Calculated properties

crystal, space group, system, observed, functional, result
(100) Co3Al8 surface, "C2/m, no. 12", thickness t = 8.1 Å, -, r2SCAN, calculated Eg 0.00 eV
(11-20) RbLaO2 surface, "R-3m, no. 166", thickness t = 3.8 Å, -, PBE, average nearest-neighbor distance ⟨dNN⟩ 2.331 Å; vertical distance between the film's topmost and bottommost nuclei 2.152 Å; minimum distance between any two atoms 2.191 Å
xenotime yttrium phosphate, -, -, "bulk modulus 149 GPa (zircon, 300 K, synchrotron powder XRD)", PBE, K0 132 GPa
Ga3AlP3As, Cm, "(010) surface, 7.9 Å film", -, HSE06@PBE, E_vac − E_CBM 3.84 eV